First-principles data

Formula	Space group	System	Method	Result	experiment
CsPbI3	Pm-3m	on the lattice of CsPbBr3	DFT (PBE)	theoretical smallest direct gap 0.797 eV	-
InGaO$_3$	R-3, #148	uniaxial [1-100] strain of -2.4%	revPBE	electron effective mass 0.18 electron masses	-
ZrPtS$_4$	-	sheet	WC	electron affinity 5.23 eV	-
Li6O2ClBr	P4/mmm	+2.4% uniaxial strain along [001]	HSE06@PBE	theoretical smallest direct gap 6.085 eV	-
Pd$_4$GeSi$_3$	Pm, #6	-	DFT (PBEsol)	lattice constant a 5.643 Å; lattice constant b 3.438 Å; lattice constant c 6.135 Å; density 8.128 g/cm³; mean distance to the nearest neighbour 2.445 Å; β of the conventional cell 90.05 °	-
cubic perovskite BaZrO$_3$	-	+2.4% isotropic strain within the (110) plane	GW (G0W0 from PBE)	theoretical smallest direct gap 4.504 eV	unstrained BaZrO3 (cubic perovskite, Pm-3m): smallest direct gap = 5.3 eV (Gamma-Gamma)
beta-BiI	-	uniaxial [100] strain of +1%	r2SCAN+D3(BJ)	theoretical band gap 1.02 eV	BiI (C2/m): band gap = 0.14 eV (ARPES on cleaved)
Cr$_3$RuCN$_3$	P3m1, #156	-	DFT (PBEsol)	formation energy -0.31 eV per atom	-
GaAlNP	P3m1, #156	-	PET-OMat-S (machine-learned potential)	volume 15.9 Å³ per atom	-
W$_3$Mo$_2$	C2/m, #12	applied [001]–[010] shear of +1.5%	EAM (force field)	energy relative to the unstrained cell 1.541 meV/atom; shear stress 2.075 GPa	-
Hf$_2$V$_2$Si$_3$Ge	Pm, #6	-	revPBE	density of states within about 0.2 eV of the Fermi level 0.549 states/eV per atom	-
MgY$_4$ScRu$_2$	R-3m, #166	-	optB88-vdW	theoretical band gap 0.00 eV	-
Hf$_2$Ti$_3$N$_5$	Immm, #71	-1.6% isotropic strain within the (001) plane	CHGNet 0.3.0 (machine-learned potential)	energy relative to the unstrained cell 3.934 meV/atom; mean in-plane stress, positive in tension -3.880 GPa	-
Nb$_2$Ta$_3$C$_5$	C2/m, #12	-	r2SCAN meta-GGA	formation energy -0.72 eV per atom	-
ilmenite-type MgGeO$_3$	-	uniaxial [11-20] strain of +1.5%	DFT-LDA	electron effective mass 0.35 electron masses	-
YAgTi$_2$O$_6$	Pmn2$_1$, #31	-	DFT (PBEsol)	formation energy -2.81 eV per atom	-
ScInN$_2$	P3m1, #156	-	PBE0	theoretical band gap 3.03 eV	-
In2GaAlO6	R3	+2.4% uniaxial strain along [1-100]	MACE-MPA-0 (machine-learned potential)	volume 11.1 Å³ per atom	-
AgAuTe	Cmcm	-	MS2	theoretical band gap 0.00 eV	-
CuPt-ordered InAlP2	R3m	-	DFT (PBEsol)	lowest optical phonon at the zone centre (negative if imaginary) 74.58 cm⁻¹	-
B1 ScN	-	-1% isotropic strain within the (001) plane	DFT (PBEsol)	volume 11.0 Å³ per atom	unstrained ScN (Fm-3m): volume = 10.94 Å³/atom (diffraction)
HfSi	Cmmm, #65	-	r2SCAN meta-GGA	formation energy -0.45 eV per atom	HfSi (Pnma): formation enthalpy = -34 kcal/mol (298 K, listed as formation energy)
MgZn$_2$O$_3$	P3m1, #156	under biaxial strain of -4.5% in the (10-10) plane, other dimensions fixed	rigid-ion Morse (force field)	energy relative to the unstrained cell 47.77 meV/atom; mean in-plane stress, positive in tension -15.86 GPa	-
FePdNi	Imm2	-1% uniaxial strain along [010]	MACE-MPA-0 (machine-learned potential)	energy relative to the unstrained cell 0.342 meV/atom; uniaxial stress, positive in tension -0.793 GPa	-